First-principles data

PBE+D3(BJ) run on HfNbSe4 (P2/m, monoclinic), at p = 1 GPa finished: volume per atom = 21.7 Å³ per atom
PET-OMat-S (machine-learned potential) run on ordered Mg0.25Zn0.75O (Cm, monoclinic), ordered Cm structure finished: volume per atom = 12.4 Å³ per atom
r²SCAN run on BiScSTe2, sheet, +3% biaxial strain in its plane (remark: doubtful) finished: IP = 6.45 eV
MACE-MPA-0 (machine-learned potential) run on HfO4V (Pmmn, orthorhombic), at p = 8 GPa finished: volume per atom = 10.0 Å³ per atom
PBE run on P3Sn (R-3m, rhombohedral), under uniaxial strain of +4.5% in the [0001] direction finished: mean transverse strain ε_trans = -0.908 %
PBE+U run on HfO8Ta2Zr (Pmmm, orthorhombic) finished: average DOS within approximately ±0.4 eV of the Fermi level = 0.379 states/eV per atom
SevenNet-0 (machine-learned potential) run on AgGa2Zr6 (P-62m, hexagonal) finished: volume per atom = 21.2 Å³ per atom
LDA run on ordered Zr0.25Ti0.75N (Cmmm, orthorhombic) finished: average DOS within approximately ±0.2 eV of the Fermi level = 0.405 states/eV per atom
PET-OMat-S (machine-learned potential) run on Bi2FeO6Ru (R3, rhombohedral) finished: Voigt–Reuss–Hill shear modulus = 33.12 GPa, polycrystalline Young's modulus (Hill) = 89.78 GPa, single-crystal elastic constant C11 = 187.1 GPa, single-crystal elastic constant C12 = 127.6 GPa, single-crystal elastic constant C13 = 70.48 GPa, single-crystal elastic constant C33 = 102.7 GPa
SevenNet-l3i5 (machine-learned potential) run on CrN4Zr3 (C2/m, monoclinic), at p = 10 GPa finished: volume per atom = 11.4 Å³ per atom
PBE run on fcc Pb finished: volume per atom = 32.2 Å³ per atom [lab value: volume 30.32 Å³/atom (diffraction)]
RPBE run on D03 Fe3Ga finished: magnetic moment per atom = 1.55 μB/atom